Simulation summary

Calculations on orthorhombic Sc2Se2Te (Immm, No. 71) with DFT-LDA yield an atomic volume of 25 Å^3/atom.
Experimentally, WSe2 (P63/mmc) at ambient pressure has a volume of 20.26 Å³/atom (diffraction). Calculations on WSe2 (P-6m2) (at 1.5 GPa) with rev-vdW-DF2 yield an atomic volume of 21 Å^3/atom.
Calculations on trigonal SrInAlF6 (P312, No. 149) (using the CaInAlF6 cell parameters) with WC yield a calculated Eg^dir of 4.193 eV.
Calculations on Ti3SbO2 (P-3m1) with PBEsol+DMFT yield a highest long-lived on-site d-electron moment in the paramagnetic (PM) phase of 0.316 Bohr magnetons, a largest instantaneous d-shell magnetic moment of 1.622 Bohr magnetons and a m*/m_band of 1.376.
With GGA-PBEsol, we obtain for monoclinic CoRuCu10 (Pm, No. 6) a DOS within ~0.4 eV of EF of 0.661 states/eV per atom, a near-EF spin polarization of -16.95 % and an energy relative to the ordered Cm structure of -2.034 meV atom⁻¹.
With GGA-PBEsol, we obtain for cubic LuAuPd4 (F-43m, No. 216) a crystallographic density Dx of 13.27 g/cm3, an average nearest-neighbor distance of 2.748 Å, an a-axis lattice constant of 7.364 Å and an average distance from the Lu site to its 16 nearest neighbors of 3.087 Å.
With GGA-PBEsol, we obtain for hexagonal HfCuIn (P-62m, No. 189) an atomic volume of 18 Å^3/atom.
Calculations on monoclinic Pb5Se5Te (C2/m, No. 12) with MS-PBEl (remark: doubtful: it includes the strain energy of another functional's geometry) yield a formation energy of -0.3 eV atom⁻¹.
Calculations on cubic TiCu4Cd (F-43m, No. 216) with MACE-MPA-0 (machine-learned potential) yield a vL (polycrystal) of 4.676 km s⁻¹, a shear sound speed (polycrystalline) of 2.488 km s⁻¹ and a Debye temperature from elastic constants of 343.7 K.
With SevenNet-0 (machine-learned potential), we obtain for Fe5Ga2Si (I4/mmm) (-0.75% biaxial strain in the (001) plane) an atomic volume of 12 Å^3/atom.
With r²SCAN, we obtain for tetragonal ordered PuIn0.5Ga0.5 (P4/mmm, No. 123) (remark: doubtful: it relaxed to a cell whose proportions differ from the given one's by over 8%) a magnetic moment of 0.0 μB/atom.
Calculations on orthorhombic Ba2Ti2O5 (Pmmm, No. 47) with GGA-PBEsol yield a magnetic moment of 0.0 μB/atom.
Calculations on orthorhombic CaYSe2 (Imma, No. 74) with GGA-PBEsol yield a formation energy of -1.9 eV atom⁻¹.
With MACE-MPA-0 (machine-learned potential), we obtain for rhombohedral IrCo4Rh2 (R3m, No. 160) an atomic volume of 13 Å^3/atom.
With GGA-PBEsol, we obtain for monoclinic SnSi6C3Ge4 (Cm, No. 8) an a-axis lattice constant of 10.95 Å, a lattice parameter b of 3.163 Å, a unit cell dimension c of 13.05 Å, a crystallographic density Dx of 4.530 g/cm3, an average nearest-neighbor distance of 2.137 Å and an interaxial angle β in the conventional cell of 95.41 deg.
Calculations on trigonal ReWTe4 (P-3m1, No. 164) with r²SCAN+SOC yield a magnetic moment of 0.2 μB/atom.
Calculations on trigonal InGa2Al3N6 (P3m1, No. 156) with HSE yield a calculated VBM–CBM gap of 2.6 eV.
Calculations on In4BiS3 (I4/mmm) (at 3 GPa) with HSE yield a calculated VBM–CBM gap of 0.0 eV.
With HSE06+BSE, we obtain for monoclinic CaTiP2O8 (C2/m, No. 12) (biaxially strained by +3.6% in the (100) plane) a binding energy E_bind of the lowest momentum-direct exciton of 1.270 eV, a spectral position of the lowest-energy bright exciton of 2.949 eV, a spectral reflectance at 589 nm of 9.849 % and a refractive index at 589 nm of 1.915.
Calculations on Rh2NiAl4 (R-3m) (-4.5% biaxial strain in the (0001) plane, other dimensions held) with SevenNet-l3i5 (machine-learned potential) yield a strain energy of 75.40 meV atom⁻¹ and an average of the two in-plane principal stresses (tension taken as positive) of -21.60 GPa.
Calculations on a 2D form of titanium ditelluride (TiTe2) with r²SCAN+SOC yield a WF of 4.9 eV.
With sX-LDA, we obtain for rhombohedral BaZrPI (R3m, No. 160) a mean Fermi speed of 1.934 10⁵ m/s.
Calculations on B20 RuGe (P213) (-0.75% uniaxial strain along [001]) with DFT-LDA yield an atomic volume of 14 Å^3/atom.
Calculations on tetragonal ordered PtNiGe0.5Si0.5 (P4mm, No. 99) with DFT-LDA (remark: doubtful: it includes the strain energy of another functional's geometry) yield a formation energy of -0.6 eV atom⁻¹.
With GGA-PBEsol, we obtain for monoclinic CrPt2 (Cm, No. 8) (using the CrIr2 cell parameters) (remark: doubtful) a DOS within ~0.2 eV of EF of 1.208 states/eV per atom, a near-EF spin polarization of 3.13 % and a largest local magnetic moment (spin contribution) of 0.947 Bohr magnetons.
With r²SCAN, we obtain for Cu2GeSTe2 (Imm2) (+0.75% shear strain between [100] and [010]) a DOS within ~0.2 eV of EF of 0.256 states/eV per atom, a strain energy of 0.080 meV atom⁻¹ and a stress in shear of 0.145 GPa.
Calculations on CoCu11 (C2/m) (+3% biaxial strain in the (010) plane) with r²SCAN yield a largest Co–ligand distance in the first coordination shell of 2.612 Å and a strain perpendicular to the (010) plane of -2.182 %.
Calculations on orthorhombic La2YMn4Sn4 (Immm, No. 71) (6 GPa) with HSE (remark: not the ground state) yield a calculated VBM–CBM gap of 0.0 eV.
Experiment gives VO2 (P21/c) a formation enthalpy of -717.6 kJ/mol (298.15 K). Calculations on cubic vanadium dioxide (VO2) (Pa-3, No. 205) with TPSS (remark: doubtful: it includes the strain energy of another functional's geometry) yield a formation energy of -2.2 eV atom⁻¹.
With r²SCAN, we obtain for tetragonal ScTiMn4 (P4/mmm, No. 123) (remark: doubtful) a DOS within ~0.2 eV of EF of 1.002 states/eV per atom, a near-EF spin polarization of -21.53 % and a largest local magnetic moment (spin contribution) of 3.174 Bohr magnetons.
Calculations on In2Ga2Te3S3 (Cm) with PET-OMat-S+D3(BJ) (machine-learned potential) yield a formation energy of -0.4 eV atom⁻¹.
Calculations on orthorhombic Sr4O2TeSe (Amm2, No. 38) with SG4 yield an atomic volume of 26 Å^3/atom.